Computed values

- Ag₂InGaTe₄ (Aem2): PET-OMat-S (machine-learned potential) volume 34 Å³ per atom
- α-anhydrous beryllium sulfate: PET-OMat-S (machine-learned potential) volume 12 Å³ per atom; vs experiment: volume = 11.59 Å³/atom (diffraction)